Simulation summary

Task: estimate the PET-OMAD-S (machine-learned potential) result for Sr2Zn3Al (space group P-6m2, hexagonal).
Answer: B0 36 GPa

Q: What does DFT-PBEsol give for La3Cd2Sn4 (space group C2/m, monoclinic)?
A: The B0 is 56 GPa.

Task: estimate the MACE-MPA-0 (machine-learned potential) result for In3AlNAs3 (space group P3m1, trigonal).
Answer: B0 67 GPa

Task: estimate the DFT-PBEsol result for Ti5NbNi6 (space group Immm).
Answer: B0 180 GPa

Q: What does SevenNet-l3i5 (machine-learned potential) give for BaPbRhGe2 (space group I4mm, tetragonal)?
A: The B0 is 65 GPa.

Q: What does DFT-r2SCAN give for SrPb2Te3 (space group P-3m1, trigonal)?
A: The B0 is 40 GPa.

Task: estimate the DFT-HSE06 result for ScTiNi (space group Pnma, orthorhombic).
Answer: B0 116 GPa

Task: estimate the DFT-PBEsol result for zircon-type yttrium orthovanadate.
Answer: B0 138 GPa
Experiment gives it a bulk modulus of 130 GPa (powder, high-pressure X-ray diffraction in nitrogen).

Q: What does SevenNet-0 (machine-learned potential) give for Ni4AuSn (space group C2/m, monoclinic)?
A: The B0 is 156 GPa.

Task: estimate the MACE-MPA-0 (machine-learned potential) result for Fe5Pt4Ni4 (space group I4/m, tetragonal).
Answer: B0 192 GPa

Task: estimate the MACE-MPA-0 (machine-learned potential) result for VSTe (space group I212121, orthorhombic).
Answer: B0 15 GPa

Q: What does DFT-PBEsol give for Co3BSn (space group Pm-3m, cubic)?
A: The B0 is 219 GPa.